First-principles data

When NiAs-type aluminum arsenide (P6₃/mmc) is calculated with LDA, the bulk elastic modulus is 93 GPa. In the lab, AlAs (P63/mmc) shows a bulk modulus of 73 GPa (NiAs type, high-pressure phase, extrapolated to zero pressure, EDXD). When rhombohedral NbVLiNaS₆ (R3) is calculated with PBE, the ρ is 2.627 g/cm³, the nearest-neighbor distance averaged over all atoms is 2.360 Å, the unit-cell parameter a is 6.107 Å, the length of lattice vector c is 21.50 Å and the mean V-site bond distance (CN = 3) is 2.214 Å. When monoclinic SnRe₂WTe₈ (Pm) (at 8 GPa) is calculated with PBE+D3(BJ), the d_max from Sn to its first coordination shell is 3.304 Å and the ΔV/V_0 is -11.54 %. When orthorhombic AlInPSb (Pmm2) is calculated with GW (G0W0@PBE), the calculated band gap is 0.66 eV. When rhombohedral AlGa₃O₆ (R3) (-3% biaxial strain in the (0001) plane) is calculated with PET-OMAD-S (machine-learned potential), the volume is 9.1 Å3/atom. When AgLiBeS2 (I-4m2) is calculated with SevenNet-0 (machine-learned potential), the lowest optical phonon frequency at Γ (imaginary shown as negative) is -76.44 cm^-1. When monoclinic AlBN₂ (Cm) (-0.8% biaxial strain in the (100) plane) is calculated with LDA, the elastic strain energy is 1.935 meV atom⁻¹ and the avg. in-plane stress (+ = tension) is -4.399 GPa. We ran PBE on cubic BZO (started as R3m) and found that its volume is 15.3 Å3/atom. When BaZrO3 (Pm-3m) is measured, the volume is 14.73 Å³/atom (diffraction).